{"compound": "cesium triborate", "space_group": "P2₁2₁2₁", "method": "r²SCANh", "volume [Å³/atom]": 14, "lab value": "volume = 13.49 Å³/atom (diffraction)"}
{"compound": "3R-cuprous chromite", "method": "PBE", "remark": "the highest of several in any direction", "LO phonon at Γ [cm⁻¹]": 696}
{"compound": "scheelite YLF", "method": "r²SCAN+D3", "formation energy [eV/atom]": -4.1}
{"compound": "BaHgS₂", "space_group": "Pmc2₁", "method": "HSE06", "computed least direct gap [eV]": 2.07}
{"compound": "hauerite (manganese disulfide)", "space_group": "Pa3̄", "method": "SCAN", "remark": "in its own antiferromagnetic order", "net magnetic moment [μB/atom]": 0.0}
{"compound": "α-copper indium diselenide", "method": "vdW-DF-cx", "longitudinal speed of sound [km/s]": 3.92, "transverse speed of sound [km/s]": 1.90, "Debye temperature [K]": 216, "lab value": "longitudinal speed of sound = 3.77 km/s (diamond-like, literature experiment), transverse speed of sound = 2.1 km/s (diamond-like, literature experiment), Debye temperature = 221.9 K (chalcopyrite)"}
{"compound": "ZB indium arsenide", "method": "rev-vdW-DF2", "lattice constant a [Å]": 6.144, "lab value": "a = 6.058 Å (298 K)"}
{"compound": "tetragonal scheelite bismuth vanadate", "system": "based on the r2SCAN crystal structure", "method": "r²SCAN with independent particles and HSE06's gap, where absorption reaches 1 per μm", "remark": "by direct transitions alone, 0.08 eV above the indirect gap", "computed optical gap [eV]": 3.37}
{"compound": "CsYZnSe₃", "space_group": "Cmcm", "method": "PBEsol", "lattice constant a [Å]": 4.099, "lattice constant b [Å]": 15.799, "lattice constant c [Å]": 10.813, "lab value": "a = 4.141, b = 15.815, c = 10.928 Å (153 K, diffraction, on the paper's own axes)"}
{"compound": "sodium lutetium sulfide", "space_group": "R3̄m", "method": "r²SCAN", "volume [Å³/atom]": 22, "lab value": "volume = 21.69 Å³/atom (300 K, diffraction)"}
{"compound": "BaCoF₄", "space_group": "Cmc2₁", "method": "PBE+U", "formation energy [eV/atom]": -3.3}
{"compound": "geikielite (MgTiO3)", "space_group": "R-3", "method": "optB86b-vdW", "volume [Å³/atom]": 10, "lab value": "volume = 10.26 Å³/atom (diffraction)"}
{"compound": "α-rhodium(III) oxide", "method": "r²SCAN+rVV10", "computed band gap [eV]": 1.0, "lab value": "optical gap = 1.22 eV (Rh2O3-I, corundum, indirect, weak transition near 830 nm, reflectance)"}
{"compound": "L12 ZrRh₃", "method": "MS2", "longitudinal speed of sound [km/s]": 6.12, "transverse speed of sound [km/s]": 3.46, "Debye temperature [K]": 462, "lab value": "Debye temperature = 436 K (calorimetric)"}
{"compound": "CeN", "space_group": "Fm-3m", "method": "LAK", "spin moment of Ce [μB]": 0.80}
{"compound": "wurtzite aluminum nitride", "method": "LAK", "isotropic shear modulus [GPa]": 140, "isotropic Young's modulus [GPa]": 342, "isotropic Poisson's ratio": 0.226, "elastic constant C11 [GPa]": 415, "elastic constant C12 [GPa]": 131, "elastic constant C13 [GPa]": 97.1, "lab value": "shear modulus = 131 GPa, Young's modulus = 308 GPa (hexagonal, ceramic), Poisson's ratio = 0.237 (isotropic average of measured elastic constants), C11 = 411 GPa (wurtzite, single crystal, Brillouin scattering), C12 = 149 GPa (wurtzite, 298 K), C13 = 99 GPa (wurtzite, 298 K)"}
{"compound": "inverse Heusler Fe₂CoSi", "space_group": "F4̄3m", "method": "r²SCAN+D3", "spin moment of Fe [μB]": 2.80, "spin moment of Co [μB]": 1.18}
{"compound": "cubic thallium(III) oxide", "method": "PBE", "lattice constant a [Å]": 10.762, "lab value": "a = 10.59 Å (D5_3 (bixbyite type), diffraction)"}
{"compound": "sodium triborate", "space_group": "P2₁/c", "method": "PBE", "formation energy [eV/atom]": -2.4, "lab value": "formation enthalpy = -2299.1 kJ/mol (monoclinic, 298 K)"}
{"compound": "hambergite (Be₂(BO₃)(OH))", "method": "revPBE", "volume [Å³/atom]": 9, "lab value": "volume = 8.27 Å³/atom (diffraction)"}
{"compound": "Td-tungsten ditelluride", "method": "vdW-DF3-opt2", "net magnetic moment [μB/atom]": 0.0}
{"compound": "KEuSiS₄", "space_group": "P2₁", "method": "vdW-DF2", "formation energy [eV/atom]": -1.4}
{"compound": "PtHg₂", "space_group": "P4/mmm", "method": "AM05", "formation energy [eV/atom]": -0.1, "lab value": "formation enthalpy = -44.4 kJ/mol (quoted)"}
{"compound": "BaHo2CuO5", "space_group": "Pnma", "method": "r²SCAN0", "lattice constant a [Å]": 12.057, "lattice constant b [Å]": 5.611, "lattice constant c [Å]": 7.067, "lab value": "a = 12.182, b = 5.663, c = 7.134 Å (diffraction, on the paper's own axes)"}